Computed values

| Formula | Space group | observed | Functional | Average volume per atom [A^3/atom] |
|---|---|---|---|---|
| orthoferrite SmFeO3 | Pnma | volume = 11.63 Å³/atom (diffraction) | r2SCAN+U | 11.7 |